Computed values

Calculations on SO3 (Ama2) with rev-vdW-DF2 yield a V/N of 13.0 Å³/atom. In the lab, SO3 (Pna21) shows a volume of 14.34 Å³/atom (diffraction).
With DFT (LDA), we obtain for PtNi2Ge4 (R-3m) (+2.4% biaxial strain in the (0001) plane) a V/N of 15.3 Å³/atom.
Calculations on Cu₂SrO₂ (I4₁/amd, no. 141) (+2.25% uniaxial strain along [110]) with DFT (PBEsol) yield a V/N of 14.5 Å³/atom.
Calculations on AlZnRh₄Sc₂ (P4/mmm, no. 123) with MACE-MPA-0 (machine-learned potential) yield a V/N of 15.2 Å³/atom.
Calculations on Cu₇Ni (I4/mmm, no. 139) with SG4 yield a V/N of 11.2 Å³/atom.
With rev-vdW-DF2, we obtain for WTaS₂Te₂ (P3m1, no. 156) (-3.6% biaxial strain in the (0001) plane) a V/N of 20.8 Å³/atom.
With DFT (LDA), we obtain for CdCa₂O₃ (Immm, no. 71) a V/N of 13.0 Å³/atom.
With DFT (PBEsol), we obtain for Co5PtCu (I4mm) a V/N of 11.3 Å³/atom.
Calculations on GaAlNb₂Zr₂ (P4mm, no. 99) with MACE-MPA-0 (machine-learned potential) yield a V/N of 19.5 Å³/atom.
With PET-OMat-S (machine-learned potential), we obtain for Al₃Sc₂SiGe (P1̄, no. 2) a V/N of 17.5 Å³/atom.
Calculations on Be₂ZnS₂Se (C222, no. 21) with PET-OMAD-S (machine-learned potential) yield a V/N of 15.3 Å³/atom.
Calculations on Al₄ZrNb (F4̄3m, no. 216) with PET-OMAD-S (machine-learned potential) yield a V/N of 16.4 Å³/atom.
With hybrid DFT (HSE06), we obtain for Zn₄MgSTe₄ (I4̄m2, no. 119) (+1.5% uniaxial strain along [110]) a V/N of 28.0 Å³/atom.
With PET-OMAD-S (machine-learned potential), we obtain for Mo₂VZrN₄ (P2/m, no. 10) (P2/m order with 67% unlike pairs) a V/N of 10.0 Å³/atom.
With r²SCAN+D3(BJ), we obtain for C₁₀H₂₀MgO₁₂ (P1̄, no. 2) (at 0.5 GPa) a V/N of 8.1 Å³/atom. Experiment gives C10H20MgO12 (P-1) at ambient pressure a volume of 8.84 Å³/atom (296 K, diffraction).
With DFT (r2SCAN), we obtain for HfCe₂O₆ (P3̄m1, no. 164) (-1% uniaxial strain along [0001]) a V/N of 12.4 Å³/atom.
With EAM (force field), we obtain for CuPdCo₄ (P6̄, no. 174) a V/N of 11.9 Å³/atom.
With DFT (PBEsol), we obtain for CdLiCsF₆ (P3̄1c, no. 163) a V/N of 18.0 Å³/atom.
Calculations on Zn₂HgBe₂Se₅ (R3m, no. 160) with PET-OMat-S (machine-learned potential) yield a V/N of 22.3 Å³/atom.
Calculations on FePd4Ni4 (I4/mmm) with DFT (r2SCAN) yield a V/N of 12.9 Å³/atom.
With SOGGA, we obtain for Nb3W4Mo (I4/mmm) (at 2.5 GPa) a V/N of 16.0 Å³/atom.
Calculations on ZnLi₂SiSe₂Te₂ (C2, no. 5) with DFT (PBEsol) yield a V/N of 25.0 Å³/atom.
With DFT (PBEsol), we obtain for Pt₂RhNi₃ (P3m1, no. 156) a V/N of 12.8 Å³/atom.
With DFT (r2SCAN), we obtain for AgCu₃Ni₆Ca₂ (Imm2, no. 44) (-0.75% uniaxial strain along [001]) a V/N of 14.3 Å³/atom.